Simulation summary

Q: What does PBEsol give for C3 Si2 Ti1 [No. 119]?
A: The energy of formation is -0.1 eV per atom.

Q: What does PET-OMat-S (machine-learned potential) give for Cd1 Cu1 P1 [No. 194]?
A: The energy of formation is 0.0 eV per atom.

Task: estimate the r2SCAN result for Ta2 W3 [No. 166].
Answer: energy of formation -0.1 eV per atom

Q: What does PET-MAD-S 1.6 (machine-learned potential) give for ordered In0.25Al0.75As [No. 215]?
A: The energy of formation is -0.5 eV per atom.

Q: What does LDA give for ordered Ga0.5In0.5N [No. 122]?
A: The energy of formation is -0.5 eV per atom.

Q: What does LDA give for Au1 Lu1 Sn1 [No. 216]?
A: The energy of formation is -0.9 eV per atom.

Q: What does PBE give for Co1 Cu2 Ti1 [No. 99] (remark: doubtful: it includes the strain energy of another functional's geometry)?
A: The energy of formation is -0.1 eV per atom.

Q: What does MACE-MPA-0 (machine-learned potential) give for Sr2PdO3 [Immm]?
A: The energy of formation is -2.2 eV per atom.

Task: estimate the LDA result for HfSnO4 [I41/amd] (remark: doubtful: it includes the strain energy of another functional's geometry).
Answer: energy of formation -2.7 eV per atom

Task: estimate the TPSS result for Ga6 Y1 [No. 221].
Answer: energy of formation 0.4 eV per atom

Task: estimate the r2SCAN result for vacancy-ordered double perovskite Rb2PtCl6 [No. 225].
Answer: energy of formation -1.5 eV per atom
In experiments on it, the formation enthalpy is -1245.6 kJ/mol (298 K).

Q: What does r2SCAN give for AlB2-type ScB2 [No. 191]?
A: The energy of formation is -0.9 eV per atom.
When it is measured, the formation enthalpy is -63.3 kcal/mol (298 K).

Q: What does r2SCAN give for TiMoSiC [P63mc]?
A: The energy of formation is -0.6 eV per atom.

Q: What does LDA give for Ga2 N1 P1 [No. 156]?
A: The energy of formation is -0.3 eV per atom.

Q: What does PBE give for NaO4Re [I41/a]?
A: The energy of formation is -1.8 eV per atom.
When it is measured, the formation enthalpy is -249.4 kcal/mol (298 K).

Q: What does LDA give for SrAg2Si2 [I4/mmm]?
A: The energy of formation is -0.4 eV per atom.

Q: What does PET-OMAD-S (machine-learned potential) give for In2 N4 Sc1 Y1 [No. 166]?
A: The energy of formation is -0.9 eV per atom.

Task: estimate the PBE result for Cd2 Hg1 Se1 Te2 [No. 119].
Answer: energy of formation -0.4 eV per atom

Task: estimate the PBEsol result for Ge2 Pt1 W1 [No. 225].
Answer: energy of formation 0.1 eV per atom

Q: What does PBEsol give for Ag1 In2 Ti1 [No. 156]?
A: The energy of formation is 0.1 eV per atom.

Task: estimate the r2SCAN result for Ru1 Se2 [No. 136].
Answer: energy of formation -0.2 eV per atom
Measurements on Ru1 Se2 (Pa-3) find a formation enthalpy of -160 kJ/mol (at 298 K, from decomposition pressures).

Task: estimate the SCAN result for C2 Si1 Ti1 [No. 115] (remark: doubtful: it includes the strain energy of another functional's geometry).
Answer: energy of formation -0.2 eV per atom

Q: What does PET-MAD-S 1.6 (machine-learned potential) give for antiperovskite La3InN [Pm-3m]?
A: The energy of formation is -1.1 eV per atom.

Task: estimate the revTPSS result for ordered Mg0.5Zn0.5O [No. 160] (remark: doubtful: it includes the strain energy of another functional's geometry).
Answer: energy of formation -2.0 eV per atom